DFT results

compound & space group & system & theory & remark & atomic volume [Å^3/atom] & observed \\
\hline
LaCuNb$_2$O$_7$Cl & P4/mmm, no. 123 & - & GGA-PBEsol & - & 14.4 & - \\
ordered In$_{0.75}$Al$_{0.25}$Sb$_{0.25}$P$_{0.5}$As$_{0.25}$ & Ima2, no. 46 & -2% (001) biaxial strain & r²SCAN & - & 26.6 & - \\
In2Al5As4P3 & R3m & - & GGA-PBEsol & - & 23.2 & - \\
NbSiSe & P4/nmm, no. 129 & - & r2SCAN+rVV10 & - & 18.4 & - \\
Y$_2$Ag & P$\bar{6}$2m, no. 189 & - & r²SCAN & - & 27.6 & - \\
Ca$_6$Cd$_2$N & Fm$\bar{3}$m, no. 225 & +1% (111) biaxial strain & HSE & - & 29.7 & - \\
SnSb$_2$Te$_4$ & R$\bar{3}$m, no. 166 & pressurized to 1.5 GPa & r2SCAN+rVV10 & - & 31.4 & SnSb2Te4 (R-3m) at ambient pressure: volume = 31.94 Å³/atom (diffraction) \\
zinc tin trioxide & Amm2, no. 38 & - & HSE & - & 16.8 & - \\
PbSrAsSbO$_6$ & F$\bar{4}$3m, no. 216 & - & r²SCAN & - & 13.3 & - \\
MgCuZn2Se4 & I-42m & +2% uniaxial strain along [100] & GGA-PBEsol & - & 22.7 & - \\
Rh2NiCuAl4 & Amm2 & - & SevenNet-l3i5 (machine-learned potential) & - & 13.2 & - \\
Ti2NiZn5 & I4/mmm & +0.5% biaxial strain in the (110) plane & r2SCAN+rVV10 & - & 13.7 & - \\
K$_2$MgCoH$_6$ & P$\bar{3}$m1, no. 164 & pressurized to 5 GPa & r2SCAN+rVV10 & - & 11.6 & - \\
SrNbF6 & Fm-3m & - & PET-OMat-S (machine-learned potential) & - & 22.0 & - \\
HgGaSe2 & I4/mcm & - & r²SCAN & - & 24.8 & - \\
LaTeO & Cmce & - & r²SCAN & - & 23.7 & - \\
ordered AgGe$_{0.5}$Si$_{0.5}$Te$_2$ & Fmm2, no. 42 & - & HSE & - & 30.9 & - \\
TiCo$_7$ & P$\bar{6}$m2, no. 187 & - & GGA-PBEsol & doubtful & 10.8 & - \\
NbWAl$_{10}$ & P312, no. 149 & - & PET-OMat-S (machine-learned potential) & - & 15.8 & - \\
ScInS$_2$ & P6$_3$/mmc, no. 194 & -0.5% (10$\bar{1}$0) biaxial strain & GGA-PBEsol & - & 21.2 & - \\
HfSn3S4Te4 & C2 & - & GGA-PBEsol & - & 27.2 & - \\
WMo3Se8 & P-6m2 & - & GFN1-xTB (tight binding) & doubtful: it relaxed to a cell whose proportions differ from the given one's by over 8% & 19.7 & - \\
PdCo3GeSi3 & R3 & - & GGA-PBEsol & - & 11.8 & - \\
Ba$_2$TlNbO$_6$ & C2/m, no. 12 & - & GGA-PBEsol & - & 14.8 & - \\